{"formula": "trigonal ZrN2O6F2", "sg": "No. 164", "xc": "r2SCAN+D3(BJ)", "average volume per atom [Å3/atom]": 11.8}
{"formula": "orthorhombic ordered Sn0.25Si0.75", "sg": "No. 63", "case": "-2.25% isotropic strain within the (100) plane", "xc": "GFN1-xTB (tight binding)", "average volume per atom [Å3/atom]": 23.3}
{"formula": "cubic YPdP", "sg": "No. 216", "xc": "r2SCANh", "average volume per atom [Å3/atom]": 20.1}
{"formula": "trigonal GeSi2", "sg": "No. 164", "case": "-0.5% isotropic strain within the (0001) plane", "xc": "Tersoff (force field)", "average volume per atom [Å3/atom]": 20.7}
{"formula": "rhombohedral ordered Ga0.75Al0.25P0.5Sb0.5", "sg": "No. 160", "xc": "SG4", "average volume per atom [Å3/atom]": 24.2}
{"formula": "orthorhombic BeMg2ZnSeTe3", "sg": "No. 38", "xc": "HSE", "average volume per atom [Å3/atom]": 27.8}
{"formula": "trigonal Sn2TiS3Se3", "sg": "No. 156", "case": "P = 0.5 GPa", "xc": "rVV10", "average volume per atom [Å3/atom]": 23.7}
{"formula": "WNi3", "sg": "I4/mmm", "xc": "r²SCAN", "average volume per atom [Å3/atom]": 11.6}
{"formula": "A15 V3Pt", "sg": "No. 223", "xc": "MEAM (force field)", "average volume per atom [Å3/atom]": 14.0, "measured": "volume = 13.95 Å³/atom (diffraction)"}
{"formula": "tetragonal Sr2Cr2OSe2F2", "sg": "No. 139", "case": "P = 12 GPa", "xc": "r²SCAN", "average volume per atom [Å3/atom]": 15.4}
{"formula": "tetragonal LaAsTe", "sg": "No. 129", "xc": "GGA-PBEsol", "average volume per atom [Å3/atom]": 27.2, "measured": "LaAsTe (Pnma): volume = 28.05 Å³/atom (153 K, diffraction)"}
{"formula": "rhombohedral YZnAsO", "sg": "No. 166", "xc": "MACE-MPA-0 (machine-learned potential)", "average volume per atom [Å3/atom]": 17.9}
{"formula": "orthorhombic ordered Si0.5Ge0.5Cl2", "sg": "No. 31", "xc": "HSE06+D3", "average volume per atom [Å3/atom]": 30.4}
{"formula": "rhombohedral ordered GaP0.25As0.25Sb0.5", "sg": "No. 160", "case": "P = 1.5 GPa", "xc": "SevenNet-l3i5 (machine-learned potential)", "average volume per atom [Å3/atom]": 25.0}
{"formula": "rhombohedral ScAl2CNO", "sg": "No. 166", "case": "uniaxially strained by -1.5% along [11-20]", "xc": "r²SCAN", "average volume per atom [Å3/atom]": 11.0}
{"formula": "tetragonal Zr2AgSi", "sg": "No. 123", "xc": "r²SCAN", "average volume per atom [Å3/atom]": 18.5}